Simulation summary

AlGaO₃ in R3c, #161 was studied in DD-RSH-CAM, where its computed minimum direct band gap equals 7.573 eV. In the lab, AlGaO3 (alloy, R-3c) shows a band gap of 6.45 eV (film, XPS energy-loss onset). WTe₂ in R3m, #160 was studied in DD-r2SCANH+SOC, where its computed electronic band gap equals 1.03 eV. Experimentally, WTe2 (Pmn21) has a band gap of 0.07 eV (nanostructure, 1 layer, micro-focus laser ARPES at 30-40 K). Within AFQMC, SbP₃ in R3, #146 is found to have a cohesive energy of 3.162 eV per atom. Within HSE06 hybrid DFT, Pb₂RuMgO₆ in C2/m, #12 (remark: doubtful) is found to have an average volume per atom of 12.2 Å^3/atom. Within DFT-LDA, ZrTaC₂ in Pmmn, #59 is found to have a density of electronic states g(E) within roughly 0.2 eV on either side of the Fermi level of 0.276 states/eV per atom. Rh₄CuCoTi₆ in I4/mmm, #139 was studied in DFT (PBEsol), where its average volume per atom equals 14.1 Å^3/atom. Within r2SCAN meta-GGA, GaCuMg₂Sr in I4mm, #107 is found to have an average volume per atom of 23.1 Å^3/atom. InAgPdCo in Pmmm, #47 was studied in HISS, where its average volume per atom equals 16.5 Å^3/atom.